Simulation summary

AgCu2PO4 in P1
functional: r²SCAN+rVV10
net magnetization: 0.0 Bohr magnetons per atom

MnCoB2 in Amm2
functional: r²SCAN
net magnetization: 0.9 Bohr magnetons per atom
measured: Co0.5Mn0.5B (alloy, Pnma): saturation moment per atom 0.4245 μB (VSM)

NbSnO₃ in P2₁/c, #14
functional: r²SCAN+rVV10
net magnetization: 0.0 Bohr magnetons per atom

RhCoMnSb in F4̄3m, #216
functional: r²SCAN
net magnetization: 1.5 Bohr magnetons per atom
measured: RhCoMnSb (alloy, F-43m): saturation moment per atom 1.375 μB (5 K, SQUID magnetometry)

MgS (magnesium sulphide) in P4̄3m, #215
functional: r²SCAN
net magnetization: 0.0 Bohr magnetons per atom

Cs₂CI in I4̄2d, #122
functional: r²SCAN
net magnetization: 0.0 Bohr magnetons per atom

GeW₂O₆ in P4₂/mnm, #136
functional: r²SCAN
net magnetization: 0.0 Bohr magnetons per atom

HfFeNiO₅ in P1̄, #2
functional: r²SCAN+U
net magnetization: 0.4 Bohr magnetons per atom

Pd₃B₇O₁₃Br in R3, #146
functional: r²SCAN
remark: the magnetic order is undecided
net magnetization: 0.1 Bohr magnetons per atom

Cd₃TeO₅ in P1̄, #2
functional: r²SCAN+rVV10
net magnetization: 0.0 Bohr magnetons per atom

RbK3Si4 in P-43n
functional: LAK
net magnetization: 0.0 Bohr magnetons per atom

AgFe₈La₁₂Ca₈C₁₂Sb₇ in Fm3̄m, #225
functional: r²SCAN
net magnetization: 0.0 Bohr magnetons per atom